With optB88-vdW, we obtain for LaZn [Imma] an energy of formation of -0.30 eV per atom. Experiment gives LaZn (Pm-3m) a formation enthalpy of -60 kJ/mol (give or take 0.053, at 298 K, by solution calorimetry in tin).

Calculations on CaVO<sub>2</sub> [R-3m, no. 166] with DFT (r2SCAN) (remark: not the ground state) yield a largest spin moment on one atom of 2.385 μB.

Calculations on Zn<sub>3</sub>STe<sub>2</sub> [Cmc2<sub>1</sub>, no. 36] with vdW-DF-C09 yield a volume of 25.5 Å³ per atom.

With DFT (PBEsol), we obtain for BaCaSnO<sub>4</sub> [Cmcm, no. 63] (on the lattice of BaSrSnO4) a lowest optical phonon at the zone centre (negative if imaginary) of -162.4 cm⁻¹.

Calculations on Bi3GaP4 [Pm] with DFT (LDA) yield a density of states within about 0.2 eV of the Fermi level of 0.241 states/eV per atom.

Calculations on PbGeTe<sub>4</sub> [I422, no. 97] (+1% biaxial strain in the (001) plane, other dimensions held) with DFT (PBEsol) yield a lowest optical phonon at the zone centre (negative if imaginary) of -92.38 cm⁻¹.

With hybrid DFT (HSE06), we obtain for SrAg2S2 [P-3m1] (remark: without LO-TO splitting) a top optical phonon of 252 cm⁻¹.

With DFT (PBEsol), we obtain for RbHgAlF6 [P312] a bulk modulus of 32 GPa.

Calculations on HfZrGe<sub>2</sub>O<sub>8</sub> [Cm, no. 8] (at 15 GPa) with r2SCANh+SOC yield a computed band gap of 5.77 eV.

Calculations on ZrAg<sub>2</sub>Ga [I4/mmm, no. 139] with DFT (PBEsol) yield a volume of 17.6 Å³ per atom.

With PBEsol+SOC, we obtain for TiCo2In [Fm-3m] (on the lattice of HfCo2In) a net moment of 0.27 μB per atom.

Calculations on RbScS<sub>2</sub> [P6<sub>3</sub>/mmc, no. 194] with DFT (r2SCAN) yield a static permittivity of 13.0.

With PET-MAD-S 1.6 (machine-learned potential), we obtain for Ga2AlN2As [P3m1] an elastic constant C44 of 57.22 GPa, a Poisson's ratio (Hill average) of 0.306, a Vickers hardness (empirical estimate) of 8.572 GPa, a longitudinal speed of sound in a polycrystal of 6.205 km/s, a transverse speed of sound in a polycrystal of 3.281 km/s and an elastic Debye temperature of 451.6 K.

Calculations on Sc<sub>2</sub>GaAl<sub>3</sub> [Pmm2, no. 25] with MACE-MPA-0 (machine-learned potential) yield a volume of 18.2 Å³ per atom.

Calculations on GeSi<sub>10</sub>C [P3m1, no. 156] (-3% biaxial strain in the (0001) plane) with DFT (PBEsol) (remark: without LO-TO splitting) yield a top optical phonon of 714 cm⁻¹.

With DFT (PBEsol), we obtain for HfAu<sub>4</sub>Zn [Cmmm, no. 65] a density of 16.73 g/cm³, a mean distance to the nearest neighbour of 2.808 Å, a lattice constant a of 4.851 Å, a lattice constant b of 8.680 Å, a lattice constant c of 4.864 Å and a mean distance from the Zn site to its 10 nearest neighbours of 2.834 Å.

With r2SCAN+D4, we obtain for LiLa<sub>2</sub>CuO<sub>2</sub>S<sub>2</sub> [P-4m2, no. 115] (+0.8% biaxial strain in the (100) plane) (remark: without LO-TO splitting) a top optical phonon of 487 cm⁻¹.

Calculations on MoMn<sub>3</sub>Ge<sub>2</sub>C<sub>2</sub> [P3m1, no. 156] with r2SCAN+rVV10 yield a computed band gap of 0.00 eV.

Calculations on Ti2Se3 [R-3c] with OFR2 yield a computed band gap of 0.00 eV.

With DFT (LDA), we obtain for Be3N2 [P63/mmc] a lowest optical phonon at the zone centre (negative if imaginary) of 236.5 cm⁻¹, a mean electronic relative permittivity of 4.762, a long-wavelength refractive index (mean over directions) of 2.182 and a birefringence (extraordinary less ordinary index) of 0.210.

Calculations on TiVAlN [P-6m2] with hybrid DFT (HSE06) yield an energy of formation of -1.05 eV per atom.

With EAM (force field), we obtain for Heusler TiCo<sub>2</sub>Al (+1.2% biaxial strain in the (001) plane) an energy relative to the unstrained cell of -0.212 meV/atom and a mean in-plane stress, positive in tension of -0.092 GPa.

With r2SCAN+D3(BJ)-ATM, we obtain for LaZrBiO6 [P312] (with the lattice vectors of LaZrSbO6) (remark: without LO-TO splitting) a top optical phonon of 663 cm⁻¹.

Calculations on ScTa<sub>5</sub> [P-62m, no. 189] with vdW-DF yield a density of states within about 0.2 eV of the Fermi level of 1.298 states/eV per atom.